According to PBEsol, Ca2MgOsO6 (space group Fm-3m) has a density of states within about 0.2 eV of the Fermi level of 0.450 states/eV per atom, a spin polarisation near the Fermi level of 27.17 % and a largest spin moment on one atom of 0.882 μB.
At the PBE level, Pt$_5$Fe (space group #164) shows a density of states within about 0.2 eV of the Fermi level of 1.249 states/eV per atom, a spin polarisation near the Fermi level of -2.38 % and a largest spin moment on one atom of 2.979 μB.
At the LDA level, MoSnS$_2$Se$_2$ (space group #156) (+1.6% biaxial strain in the (0001) plane) shows a density of states within about 0.2 eV of the Fermi level of 0.258 states/eV per atom, an energy relative to the unstrained cell of 4.682 meV/atom and a mean in-plane stress, positive in tension of 2.483 GPa.
At the PBEsol level, Zn$_3$Y (space group #225) (at 3 GPa) shows a density of states within about 0.2 eV of the Fermi level of 0.266 states/eV per atom and a mean Fermi velocity of 9.149 10⁵ m/s.
According to PBE, Bi2CoNiO6 (space group P4mm) has a density of states within about 0.2 eV of the Fermi level of 0.465 states/eV per atom, a spin polarisation near the Fermi level of -48.13 % and a largest spin moment on one atom of 0.838 μB.
According to r²SCAN, CuIr (space group #65) has a density of states within about 0.2 eV of the Fermi level of 1.028 states/eV per atom and a mean Fermi velocity of 3.952 10⁵ m/s.
At the PBE level, SnSi$_3$C$_2$Ge$_2$ (space group #38) shows a density of states within about 0.2 eV of the Fermi level of 0.220 states/eV per atom.
At the vdW-DF-C09 level, Ni$_6$ZrHf (space group #187) shows a density of states within about 0.2 eV of the Fermi level of 0.246 states/eV per atom.
According to PW91+SOC, CuPd$_2$Li (space group #225) (on the lattice of LiPd2Ge) (remark: doubtful) has a density of states within about 0.2 eV of the Fermi level of 0.419 states/eV per atom.
According to PBE, L12 Fe$_3$Ge has a density of states within about 0.2 eV of the Fermi level of 0.736 states/eV per atom, a mean Fermi velocity of 2.481 10⁵ m/s, a spin polarisation near the Fermi level of -54.53 % and a largest spin moment on one atom of 2.181 μB. Experimentally, it has an ordered moment of 2.2 μB (for Fe, by magnetisation measurements).
At the rev-vdW-DF2 level, WSbCl (space group #187) (at 1 GPa) shows a density of states within about 0.2 eV of the Fermi level of 0.734 states/eV per atom.
At the WC level, IrZr$_2$ (space group #140) (+1% biaxial strain in the (001) plane) shows a density of states within about 0.2 eV of the Fermi level of 1.136 states/eV per atom.
According to PBEsol, GaInGe (space group #194) (remark: doubtful) has a density of states within about 0.2 eV of the Fermi level of 0.445 states/eV per atom.
At the PBEsol level, face-centered cubic elemental potassium shows a density of states within about 0.2 eV of the Fermi level of 0.757 states/eV per atom, a mean Fermi velocity of 8.118 10⁵ m/s, a shear modulus (Hill average) of 1.32 GPa, a Young's modulus (Hill average) of 3.55 GPa, an energy relative to the bcc structure of 1.99 meV/atom and a Poisson's ratio (Hill average) of 0.340. In experiments on K (Im-3m), the Young's modulus is 3.5 GPa. In experiments on K (bcc, Im-3m), the shear modulus is 1.3 GPa. In experiments on K (phase not stated), the Poisson's ratio is 0.35 (83 K).
At the AM05 level, β-MgPd3 (space group Pm-3m) shows a density of states within about 0.2 eV of the Fermi level of 0.908 states/eV per atom.
At the PBE level, MoZrP$_2$ (space group #44) (+1.5% uniaxial strain along [001], other dimensions held) shows a density of states within about 0.2 eV of the Fermi level of 0.295 states/eV per atom.
At the LDA level, gold (+1.6% biaxial strain in the (001) plane) shows a density of states within about 0.2 eV of the Fermi level of 0.283 states/eV per atom, a mean Fermi velocity of 13.44 10⁵ m/s, an energy relative to the unstrained cell of 0.874 meV/atom and a mean in-plane stress, positive in tension of 0.638 GPa.
At the PBEsol level, InCaAs (space group #194) (remark: doubtful) shows a density of states within about 0.2 eV of the Fermi level of 0.516 states/eV per atom.
According to PBEsol, FeAuB8 (space group C2/m) (on the lattice of FeCuB8) has a density of states within about 0.2 eV of the Fermi level of 0.180 states/eV per atom.
At the r²SCAN level, IrTi$_3$Si$_4$ (space group #6) (+1.6% biaxial strain in the (001) plane) shows a density of states within about 0.2 eV of the Fermi level of 0.473 states/eV per atom, an energy relative to the unstrained cell of 5.684 meV/atom and a mean in-plane stress, positive in tension of 4.106 GPa.
According to PBE, AlB2-type VB2 (space group P6/mmm) (+1.6% uniaxial strain along [1-100], other dimensions held) has a density of states within about 0.2 eV of the Fermi level of 0.417 states/eV per atom, a mean Fermi velocity of 4.772 10⁵ m/s, an energy relative to the unstrained cell of 4.040 meV/atom and a uniaxial stress, positive in tension of 10.29 GPa.
At the rev-vdW-DF2 level, a two-dimensional (2D) nanosheet of ReWS$_3$Se (-1.5% uniaxial strain in its plane, at right angles to a shortest lattice vector) shows a density of states within about 0.2 eV of the Fermi level of 0.545 states/eV per atom.
According to r²SCAN, a sheet of Hf3S2Se2Te2 (-1% biaxial strain in its plane) has a density of states within about 0.2 eV of the Fermi level of 0.136 states/eV per atom.
According to AM05, Ti$_2$Hf$_2$CN$_3$ (space group #160) (+2% biaxial strain in the (0001) plane, other dimensions held) has a density of states within about 0.2 eV of the Fermi level of 0.390 states/eV per atom.